First-principles data

* CaWO4 (I41/a), +3% uniaxial strain along [001]: PBEsol average volume per atom 13.0 Å³ per atom; vs experiment: unstrained CaWO4 (I41/a): volume 13.03 Å³/atom (diffraction)
* Ag1 Ga2 Zr1 (P4/mmm, #123), +1.5% isotropic strain within the (001) plane: PET-OMAD-S (machine-learned potential) average volume per atom 17.3 Å³ per atom